Computed values

Crystal; Symmetry; Case; Theory; Remark; Result; measured
In3PAsSb; Pm; uniaxial strain ε = -3.6% along [100]; B1WC; doubtful; "calculated direct band gap 0.329 eV; median optical transition energy 3.913 eV"; -
Cd2Hg2Zn4SeS7; Pm; under +3% shear between [010] and [001]; LDA; -; calculated direct band gap 0.664 eV; -
SrGa2As2; P63/mmc; on the lattice of SrGa2P2; HSE06; -; calculated direct band gap 0.940 eV; -
CdHg3Te4; I-42m; +1% biaxial strain in the (100) plane; HSE06; -; "calculated direct band gap 0.224 eV; E(ε) − E(0) 1.220 meV/atom; average in-plane normal stress (+ tensile, − compressive) 0.498 GPa"; -
YbNbO4; I41/amd; -; HSE06; 4f levels left out; "calculated direct band gap 5.730 eV; shear modulus (VRH average) 34.57 GPa; modulus of elasticity (Hill average) 96.17 GPa; c11 253.5 GPa; c12 87.76 GPa; c13 91.35 GPa"; YbNbO4 (C2/c): optical gap = 4.9 eV (from a fit with excitons, not a Tauc plot, at room temperature, by diffuse reflectance, on a powder)
CsGeSbI6; P312; -; AM05; -; calculated direct band gap 2.419 eV; -
LaYO3; P-6m2; +0.8% equibiaxial strain in (0001); PBEsol; -; calculated direct band gap 2.082 eV; -
PbCdS2; P3m1; -; HSE06@PBE; -; calculated direct band gap 2.508 eV; -
WO3; Pm-3m; -; SCAN; -; calculated direct band gap 2.074 eV; WO3 (P21/c): smallest direct gap = 3.5 eV (direct optical gap, photoelectrochemical)
Nb2GeO6; C2/c; with the lattice vectors of Nb2SnO6; evGW0@r2SCAN; -; calculated direct band gap 3.466 eV; -
Zn7STe6; I-4m2; -; r2SCAN; -; calculated direct band gap 1.661 eV; -
InAlP2; P-4m2; at 2 GPa; r2SCAN; -; calculated direct band gap 2.144 eV; Al0.5In0.5P (alloy, F-43m): smallest direct gap = 2.61 eV (film, 6e+17 carriers per cm³, p-type cladding layer in laser structure, photoreflectance)